Relaxed structures from a DFT study of interstitial Ar in La2O3 (Ia-3)

They can include metastable forms and reference structures, such as a clean host or a free molecule. Learned potentials proposed many of the starting structures, and made any amorphous part.

A periodic cell (ArLa32O48, charge +2, net moment 2 μB), relaxed in DD-RSH-CAM with forces of up to 0.11 eV/Å left:
81
Lattice="0 0 -11.3787 0 11.3787 0 11.3787 0 0" pbc="T T T"
La 2.862 3.132 -11.373
La 0.062 5.668 -11.369
La 2.838 8.862 -11.358
La 0 11.368 -11.373
La 8.502 2.412 -11.335
La 5.632 5.703 -11.306
O 4.123 1.449 -10.208
O 7.281 4.237 -10.236
O 1.586 7.125 -10.178
O 9.785 9.893 -10.249
O 10.219 1.56 -9.907
O 1.194 4.097 -9.908
O 9.894 6.839 -9.917
O 6.842 7.288 -9.903
O 4.485 9.796 -9.926
O 7.135 1.167 -9.803
O 4.22 4.496 -9.753
O 1.444 10.218 -9.82
La 11.275 8.534 -8.927
La 5.707 2.837 -8.849
La 8.889 0.076 -8.587
La 2.557 5.617 -8.59
La 3.146 0 -8.548
La 8.221 5.755 -8.502
La 11.356 2.835 -8.205
La 5.613 8.526 -8.216
O 7.106 10.294 -7.359
O 1.439 1.182 -7.262
O 4.499 1.605 -7.16
O 9.935 4.522 -7.193
O 4.138 6.854 -7.221
O 1.291 7.318 -7.161
O 10.245 9.981 -7.245
O 6.868 4.151 -7.122
O 7.158 7.232 -6.892
O 10.296 7.401 -6.852
O 9.79 1.504 -6.829
O 1.572 4.234 -6.847
O 4.075 9.927 -6.838
La 8.448 9.123 -5.959
La 0.01 0.027 -5.696
La 5.642 0.04 -5.693
La 2.85 2.493 -5.684
La 5.642 5.674 -5.683
La 8.503 3.188 -5.642
La 0.111 5.485 -5.643
La 2.92 8.271 -5.568
Ar 8.771 6.72 -4.65
O 7.256 1.444 -4.53
O 4.07 4.236 -4.52
O 1.575 9.926 -4.466
O 6.801 9.817 -4.284
O 1.155 1.597 -4.221
O 4.508 7.26 -4.195
O 9.888 10.035 -4.177
O 4.189 1.154 -4.123
O 10.175 4.186 -4.103
O 1.361 6.895 -4.114
O 7.109 4.442 -4.002
La 5.644 2.805 -3.151
La 0.043 8.584 -3.094
La 8.173 11.339 -2.869
La 2.531 0.002 -2.835
La 3.177 5.665 -2.798
La 0.035 2.786 -2.472
La 5.686 8.522 -2.507
La 8.673 5.285 -2.349
O 9.914 1.1 -1.613
O 1.482 4.49 -1.577
O 10.101 7.091 -1.628
O 4.214 10.192 -1.588
O 6.847 1.545 -1.479
O 7.098 6.785 -1.504
O 1.121 9.747 -1.466
O 4.508 4.11 -1.442
O 1.594 1.432 -1.161
O 7.247 9.882 -1.198
O 4.081 7.147 -1.148
O 9.9 4.06 -0.946
La 8.5 8.174 -0.027
La 5.667 11.356 -0.001

A periodic cell (ArLa32O48), relaxed in DD-RSH-CAM:
81
Lattice="0 0 -11.3787 0 11.3787 0 11.3787 0 0" pbc="T T T"
La 5.685 0.005 -11.372
La 2.848 3.177 -11.358
La 11.368 5.691 -11.375
La 8.542 8.203 -11.375
O 1.467 7.167 -10.258
O 4.1 1.454 -10.217
O 7.283 4.216 -10.24
O 9.803 9.916 -10.212
O 10.217 1.572 -9.909
O 1.149 4.093 -9.879
Ar 4.208 7.164 -9.899
O 6.971 7.282 -9.9
O 4.57 9.906 -9.896
O 7.164 1.151 -9.802
O 4.211 4.402 -9.783
O 9.918 6.845 -9.79
O 1.48 10.22 -9.842
La 5.686 2.831 -8.86
La 0.003 8.518 -8.894
La 2.407 5.598 -8.464
La 8.195 5.706 -8.538
La 3.205 11.37 -8.544
La 8.883 11.377 -8.533
La 11.351 2.815 -8.176
La 5.777 8.6 -8.096
O 1.454 1.149 -7.266
O 9.911 4.52 -7.259
O 6.858 4.112 -7.152
O 4.205 6.803 -7.157
O 1.152 7.22 -7.169
O 7.185 10.248 -7.234
O 4.521 1.57 -7.147
O 10.224 9.797 -7.145
O 9.788 1.459 -6.851
O 1.544 4.188 -6.816
O 7.279 7.185 -6.837
O 4.153 9.894 -6.842
La 5.691 0.012 -5.664
La 2.843 2.491 -5.686
La 8.524 3.184 -5.691
La 5.681 5.688 -5.679
La 11.353 5.681 -5.672
La 2.855 8.168 -5.693
La 8.559 8.887 -5.661
La 0.002 11.371 -5.692
O 7.267 1.459 -4.524
O 4.112 4.208 -4.533
O 9.802 7.154 -4.526
O 1.576 9.918 -4.535
O 1.16 1.584 -4.225
O 10.213 4.104 -4.224
O 4.528 7.273 -4.23
O 6.853 9.803 -4.223
O 4.219 1.157 -4.111
O 7.163 4.505 -4.087
O 1.458 6.851 -4.115
O 9.915 10.212 -4.099
La 5.693 2.832 -3.198
La 11.375 8.53 -3.192
La 2.486 0.022 -2.87
La 3.171 5.687 -2.853
La 8.887 5.68 -2.852
La 8.189 11.371 -2.836
La 0 2.848 -2.5
La 5.667 8.524 -2.507
O 9.914 1.159 -1.58
O 1.462 4.514 -1.572
O 7.157 6.824 -1.594
O 4.188 10.225 -1.59
O 6.868 1.596 -1.474
O 4.55 4.091 -1.468
O 10.221 7.261 -1.475
O 1.126 9.828 -1.495
O 4.092 7.162 -1.282
O 1.57 1.461 -1.164
O 9.777 4.21 -1.179
O 7.26 9.911 -1.17
La 5.812 5.56 -0.124
La 2.774 8.966 -0.087
La 11.362 0.02 -0.003
La 8.541 2.486 -0.004
